{"compound": "orthorhombic Pd3Pb2S2", "space_group": "Pmma, orthorhombic", "method": "DFT-PBE", "magnetic moment [μB/atom]": 0.0}
{"compound": "orthorhombic RaThO3", "space_group": "Pnma, orthorhombic", "method": "DFT-r2SCAN", "shear modulus [GPa]": 50, "Young's modulus [GPa]": 130}
{"compound": "cubic Mn3GaC", "space_group": "Pm-3m, cubic", "experiment": "volume = 11.83 Å³/atom (diffraction)", "method": "DFT-r2SCAN", "volume [Å³/atom]": 13}
{"compound": "orthorhombic Mn3As2", "space_group": "Ibam, orthorhombic", "experiment": "Mn3As2 (C2/m): ordered moment = 4.48 μB (for Mn, give or take 0.13, the largest of four Mn sites, at 3 K, by neutron diffraction, on a powder), saturation moment per atom = 0.1938 μB (magnetometry)", "method": "DFT-r2SCAN", "largest atomic moment [μB]": 4.01, "magnetisation [T]": 0.00, "lead of parallel spins over the best other order [meV per magnetic atom]": -427}
{"compound": "Zr4NiGa", "space_group": "I422", "method": "DFT-r2SCAN", "shear modulus [GPa]": 21, "Young's modulus [GPa]": 60}
{"compound": "hexagonal V2PtN", "space_group": "P63/mmc, hexagonal", "method": "DFT-r2SCAN", "volume [Å³/atom]": 12}
{"compound": "triclinic Ag3Au3Sb2S6", "space_group": "P1, triclinic", "method": "r²SCAN+rVV10", "formation energy [eV/atom]": -0.2}
{"compound": "rutile-type ferrous fluoride", "system": "start: HSE06", "method": "spin-polarised G₀W₀@HSE06", "margin from the conduction edge up to the lowest empty d level by G0W0 from HSE06 [eV]": 1.73}